First-principles data

We ran HSE06 on B2 AlFe (remark: doubtful: the run may have ended in a false, metastable or unconverged electronic or spin state) and found that its net magnetic moment μ is 0.39 μB/atom.

When HgNa$_2$SiS$_4$ (space group I$\bar{4}$2m) (uniaxially strained by -3% along [110]) is calculated with PET-OMAD-S (machine-learned potential) (remark: without LO-TO splitting), the highest phonon wavenumber at q = 0 (without LO–TO splitting) is 536 1/cm.

When MgCdZn$_3$Te$_5$ (magnesium cadmium zinc telluride) (space group R3m) is calculated with MACE-MPA-0+D3(BJ) (machine-learned potential), the ΔE$_f$ is -0.45 eV atom⁻¹.

When Al$_2$GaPAs$_2$ (space group P3m1) ((0001) plane strained biaxially by +2.4%, remaining dimensions unchanged) is calculated with HSE06, the calculated energy gap is 1.93 eV.

We ran PBEsol+DMFT on Sc$_2$TiN$_2$ (scandium titanium nitride) (space group R$\bar{3}$m) (with the lattice vectors of Sc$_2$ZrN$_2$) and found that its maximum long-time d-shell magnetic moment in the paramagnetic phase is 0.087 μ_B, its max. instantaneous d moment is 1.428 μ_B and its quasi-particle mass in units of the bare band mass is 1.068.

We ran LDA on CdPSe$_3$ (space group R$\bar{3}$) and found that its lowest zone-center optical phonon frequency (negative if imaginary) is 31.75 1/cm.

We ran MACE-MPA-0+D3(BJ) (machine-learned potential) on VS2IBr (space group P-1) (remark: doubtful: it relaxed to a cell whose proportions differ from the given one's by over 8%) and found that its G$_{VRH}$ is 12.05 GPa, its Young's modulus (Voigt–Reuss–Hill average) is 31.06 GPa and its Poisson's ratio (Hill) is 0.289.

When FeB (space group P-6m2) (+0.75% biaxial strain in the (11-20) plane) is calculated with HSE06, the D(E) averaged from about 0.2 eV below to about 0.2 eV above E$_F$ is 0.271 states/eV per atom, the average band velocity magnitude at E$_F$ is 5.710 10⁵ m/s, the strain energy is 1.919 meV atom⁻¹ and the mean biaxial stress (tension positive) is 5.209 GPa.

We ran HSE06 on Sn8PbSi (space group I-4) (on the lattice of Sn8GeSi) and found that its calculated energy gap is 0.00 eV.

When intermetallic MgYSn$_2$ (space group P4/mmm) (applied [001]–[110] shear of +2.25%) is calculated with HISS, the D(E) averaged from about 0.2 eV below to about 0.2 eV above E$_F$ is 0.440 states/eV per atom, the average band velocity magnitude at E$_F$ is 7.260 10⁵ m/s, the strain energy is 0.961 meV atom⁻¹ and the τ$_{shear}$ is 0.435 GPa.

When CuPd2Sn (space group Fm-3m) is calculated with PBEsol+D3(BJ)-ATM, the ΔE$_f$ is -0.46 eV atom⁻¹.

We ran SevenNet-l3i5 (machine-learned potential) on intermetallic PrIrPt (space group Imma) and found that its G$_{VRH}$ is 48.55 GPa, its Young's modulus (Voigt–Reuss–Hill average) is 132.5 GPa, its Poisson's ratio (Hill) is 0.365, its isotropic aggregate V$_P$ is 3.909 km/s, its aggregate shear-wave velocity V$_S$ is 1.804 km/s and its elastic Debye temperature θ$_D$ is 224.4 K.

We ran optPBE-vdW on OsInO$_4$ (osmium indium oxide) (space group P2$_1$/c) (remark: doubtful) and found that its atomic volume is 12.3 Å^3/atom.

When Mg$_2$AsN$_3$ (space group Cmc2$_1$) is calculated with PBEsol, the ΔE$_f$ is -0.57 eV atom⁻¹.

We ran HSE06 on Al$_3$GaPAs$_3$ (space group Cm) and found that its calculated minimum direct energy gap is 2.399 eV.

We ran rVV10 on TiSnPtS$_6$ (titanium tin platinum sulfide) (space group P3m1) and found that its ΔE$_f$ is -0.78 eV atom⁻¹.

We ran r2SCAN on Zn$_3$MgNa$_2$K$_2$P$_4$ (space group Fmm2) (remark: without LO-TO splitting) and found that its highest phonon wavenumber at q = 0 (without LO–TO splitting) is 342 1/cm.

When intermetallic W$_3$Ru$_5$ (space group P$\bar{6}$m2) is calculated with r2SCAN, the D(E) averaged from about 0.2 eV below to about 0.2 eV above E$_F$ is 0.864 states/eV per atom.

When unstrained Ba3Lu4O9 (R3) is measured, the band gap is 5.64 eV (powder, diffuse reflectance). When Ba$_3$Lu$_4$O$_9$ (barium lutetium oxide) (space group R32) (+1% equibiaxial strain in (0001)) is calculated with M06-SX, the calculated energy gap is 4.68 eV.

We ran PBEsol on PbSc$_2$HfO$_6$ (lead scandium hafnium oxide) (space group R3) and found that its calculated energy gap is 3.12 eV.

When ScGa2AlN4 (space group Amm2) (+0.75% uniaxial strain along [100]) is calculated with MACE-MPA-0 (machine-learned potential), the strain energy is 0.468 meV atom⁻¹ and the uniaxial tensile stress (negative in compression) is 1.649 GPa.

When AgAuGa$_2$Se$_4$ (silver gold gallium selenide) (space group P2/m) is calculated with r2SCAN+D3(BJ)+SOC, the calculated energy gap is 2.04 eV.

We ran N12-SX on Hf$_2$GaAs$_3$ (hafnium gallium arsenide) (space group P$\bar{4}$m2) and found that its D(E) averaged from about 0.2 eV below to about 0.2 eV above E$_F$ is 0.235 states/eV per atom.

We ran SOGGA on intermetallic Ru$_2$Ni (space group I4/mmm) (remark: without LO-TO splitting) and found that its highest phonon wavenumber at q = 0 (without LO–TO splitting) is 262 1/cm.

We ran WC on intermetallic Hf$_2$ZrGa$_3$ (space group Cmmm) and found that its atomic volume is 18.0 Å^3/atom.

We ran DD-r2SCANH on Fr2Na3Br5 (space group C2/m) and found that its calculated energy gap is 6.71 eV.

As measured, Al4C3 (R-3m) has a highest zone-centre phonon of 864 cm⁻¹ (the highest of six Raman-active modes, at room temperature, by Raman spectroscopy, on a powder). When rhombohedral Al$_4$C$_3$ (space group R$\bar{3}$m) is calculated with PBEsol0 (remark: without LO-TO splitting), the highest phonon wavenumber at q = 0 (without LO–TO splitting) is 901 1/cm.

When Mn$_3$MgSTe$_3$ (space group C2) is calculated with PET-OMat-S (machine-learned potential) (remark: doubtful), the incompressibility is 41 GPa.

When Mo3WO12 (space group Cm) (+2.4% biaxial strain in the (001) plane, other dimensions held) is calculated with PBEsol, the calculated minimum direct energy gap is 1.517 eV.

Measurements on CdTe (P63mc) find a band gap of 1.47 eV (film, UV-Vis absorption). When wurtzite CdTe (uniaxially strained by -0.5% along [0001]) is calculated with sX-LDA, the calculated energy gap is 1.38 eV.

When In2GaP2Sb (space group P3m1) is calculated with r2SCAN (remark: without LO-TO splitting), the highest phonon wavenumber at q = 0 (without LO–TO splitting) is 322 1/cm.

We ran r2SCAN-L on CdZn5S5Se (space group P3m1) and found that its atomic volume is 21.2 Å^3/atom.